Simulation summary

cubic Ca4N2S (Fd-3m), gap: own, wavelength: 589, thickness: 500 by r2SCAN with independent particles and r2SCAN's gap → spread of the absorption onset energy E_onset between polarisations 0.00 eV, absorption coefficient at 589 nm 0.00 per μm, maximum theoretical power conversion efficiency (PCE) of a solar absorber layer 500 nm thick 5.7 %, ε_∞ (IPA) 4.78
Li2GeS3 (Cmc21) by r²SCAN → Debye velocity v_D 2.87 km/s, maximum speed of sound in any direction 5.88 km/s, slowest speed of sound in any crystal direction 2.21 km/s, polycrystalline acoustic impedance 12.3 MRayl, Cahill minimum thermal conductivity κ_min at 300 K 0.70 W m-1 K-1
1T-tantalum(IV) sulfide by vdW-DF-cx → V/N 18.7 A^3/atom; vs experimental value: TaS2 (Fmm2): volume = 35.06 Å³/atom (diffraction)
Th2PdC2 (I4/mmm) by anisotropic Eliashberg theory in r2SCAN → T_c (anisotropic Eliashberg, r2SCAN) 0.2 K
rhombohedral Ba2BiPaO6 (R-3) by r²SCAN → ρ 7.71 g/cm^3, energy relative to the most stable decomposition products 6 meV per atom, cohesive energy 5.94 eV per atom
orthorhombic CuSeS (Pca21) by r²SCAN → V/N 17.7 A^3/atom
orthorhombic BaSbO2Cl (Cmcm) by r²SCAN → heat of formation -2.33 eV per atom
orthorhombic ZnAlSbSe (Pmm2) by HSE → V/N 26.2 A^3/atom
anti-K2NiF4-type Ca4As2O by r²SCAN (remark: without LO-TO splitting) → top zone-centre optical mode 429 1/cm
LiAu2Sn (Fm-3m) by r²SCAN → ρ 11.92 g/cm^3, cohesive energy 3.27 eV per atom, density of states at the Fermi level 0.269 per eV per atom
rhombohedral germanium monoselenide by r2SCAN+rVV10 → computed Kane energy at the minimum direct band gap 1.20 eV, computed energy of the absorption threshold above the fundamental gap 0.09 eV
tetragonal Li5MgSn2 (I-42d) by r²SCAN → minimum plasma energy over polarizations 4.34 eV, solar absorptance α_s (flat surface) 49 %, Q_LSP (−ε′/ε″) at 633 nm 0.00, R(633 nm) 26 %, polarization contrast in reflectance at 633 nm 1 points, second-highest principal plasma energy divided by the highest 0.97
InGaN2 (Pna21) by a fit to the RPA's screening (on r2SCAN's bands) → range-separation parameter of the model dielectric function 1.36 Å⁻¹
WO3 (Cm) by r2SCAN+U → ρ 6.90 g/cm^3; vs experimental value: WO3 (P21/c): density = 7.16 g/cm³
orthorhombic Na2TlBi (Pmmn) by r2SCAN with spin-orbit coupling → signed inversion gap at the r2SCAN level (positive if normal, negative if inverted) 1.03 eV
cubic Li2RhSi (F-43m) by r²SCAN → 300 K resistivity of 8-nm-wide square nanowires calculated with the r²SCAN functional 21.8 μΩ·cm
tetragonal KAu2As (P4/nmm) by r²SCAN → net spin moment 0.00 μB per atom
Zn2SeIBr (C222) by HSE06+D3 → V/N 27.9 A^3/atom
monoclinic sodium tetrafluoroaluminate (NaAlF4) (P21/m) by r²SCAN → ε_s 7.9
tetragonal Na2Li2TiS4 (I-42m) by r2SCAN+rVV10 → V/N 23.9 A^3/atom
Cu16Si11O24 (P-4) by r²SCAN → computed energy gap 0.00 eV
rhombohedral Pt4PbSb7 (R3) by r²SCAN → logarithmic average phonon frequency ω_log in r2SCAN 11.9 meV, electron–phonon coupling constant times mean square phonon energy 69 meV²
trigonal Pb2InSe2Cl (P3m1) by r2SCAN+rVV10 → ρ 6.70 g/cm^3, energy relative to the most stable decomposition products 64 meV per atom, cohesive energy 3.34 eV per atom
hexagonal SrIn2 (P63/mmc) by GGA-PBEsol → bulk resistivity at room temperature 31.8 μΩ·cm
cubic SrPdP (P213) by r²SCAN → heat of formation -1.10 eV per atom
tetragonal CuGa2PSe2 (I-4m2) by HSE → V/N 21.5 A^3/atom
cubic Fe3Ru4Ge (Im-3m) by GGA-PBE → largest atomic magnetic moment 2.72 Bohr magnetons, magnetization 0.00 T, magnitude of the spin polarization at the Fermi level 0.0 %, energetic preference for ferromagnetism over the lowest-lying alternative ordering -84 meV per magnetic atom
K3SrPd (P-3m1) by r2SCAN+rVV10 → heat of formation -0.17 eV per atom
tetragonal Ba2MgF6 (I4/mmm) by HSE → computed energy gap 9.00 eV
monoclinic ScSiB3O8 (P21/c) by HSE → computed lowest direct bandgap 5.64 eV
hexagonal rhodium monoboride by r2SCAN, from the optical spectrum → plasma frequency ω_p of the free electrons 4.82 eV
UB2O6 (C2/c) by r2SCAN+rVV10 → net spin moment 0.00 μB per atom